Calculations on NaGaBi (C2/m) with PET-OMat-S (machine-learned potential) yield a volume of 30.0 Å³ per atom. With DFT-HSE06, we obtain for La3TaS7 (Cmcm, no. 63) (+3% biaxial strain in the (001) plane) a volume of 25.2 Å³ per atom. Calculations on Bi3AsTe6 (R3m, no. 160) with rev-vdW-DF2 yield a volume of 32.9 Å³ per atom. With DFT-HSE06, we obtain for InAl5As5Sb (Cm, no. 8) (+0.8% uniaxial strain along [010]) a volume of 24.8 Å³ per atom. Calculations on SrPtGe (P2_13, no. 198) with MACE-MPA-0 (machine-learned potential) yield a volume of 25.0 Å³ per atom. With DFT-PBEsol, we obtain for BaMgCu (P4/nmm, no. 129) (-1% biaxial strain in the (001) plane) a volume of 28.2 Å³ per atom. With PET-MAD-S 1.6 (machine-learned potential), we obtain for SnGe3STeSe2 (Amm2) a volume of 25.1 Å³ per atom. Calculations on Sr3Sc2HfO9 (P-3m1, no. 164) with DFT-r2SCAN yield a volume of 13.9 Å³ per atom. With PET-MAD-S 1.6 (machine-learned potential), we obtain for tetragonal YNbO4 (I41/a) (+2% biaxial strain in the (001) plane) a volume of 12.8 Å³ per atom. In experiments on unstrained YNbO4 (C2/c), the volume is 12.22 Å³/atom (diffraction). With DFT-PBEsol, we obtain for Nb3WPt8 (Immm, no. 71) a volume of 15.8 Å³ per atom. Calculations on C5H5Br2N (Pca2_1, no. 29) with rVV10 yield a volume of 13.0 Å³ per atom. When C5H5Br2N (Pca21) is measured, the volume is 13.58 Å³/atom (297 K, diffraction). With DFT-HSE06, we obtain for RbAgSiCl6 (P312, no. 149) a volume of 30.2 Å³ per atom. With PET-OMat-S (machine-learned potential), we obtain for HfFe4Al8 (I4/mmm, no. 139) (at 5 GPa) a volume of 13.5 Å³ per atom. With DFT-r2SCAN, we obtain for NiPd5Si3 (I-4m2, no. 119) a volume of 14.8 Å³ per atom. Calculations on Pb3Si3N8 (P-6) with PET-OMAD-S (machine-learned potential) yield a volume of 13.6 Å³ per atom. With r2SCAN+D3(BJ), we obtain for C2H9N11O8 (C2/c, no. 15) (at 0.5 GPa) a volume of 8.8 Å³ per atom. As measured, C2H9N11O8 (C2/c) at ambient pressure has a volume of 9.33 Å³/atom (200 K, diffraction). Calculations on PbSn5Te6 (C2/m) with DFT-PBEsol yield a volume of 31.3 Å³ per atom. With DFT-PBEsol, we obtain for Mn2AlGaN (P4/mmm, no. 123) a volume of 11.5 Å³ per atom. Calculations on RhAg2Cu2Al5 (Cm, no. 8) with HSE03 yield a volume of 15.6 Å³ per atom. Calculations on Mg2PbSnSe4 (P2/m, no. 10) with DFT-PBEsol yield a volume of 24.0 Å³ per atom. Calculations on CoNi4 (I4/m) with PET-OMat-S (machine-learned potential) yield a volume of 10.8 Å³ per atom. With DFT-HSE06, we obtain for InAl3PAs3 (Pmm2) (-0.8% uniaxial strain along [001]) a volume of 23.4 Å³ per atom. Calculations on In2Ga3P3Sb2 (R3m) with DFT-r2SCAN yield a volume of 25.8 Å³ per atom. With optB88-vdW, we obtain for Pb2Zn3S5 (R3m, no. 160) (at 1.5 GPa) a volume of 24.9 Å³ per atom.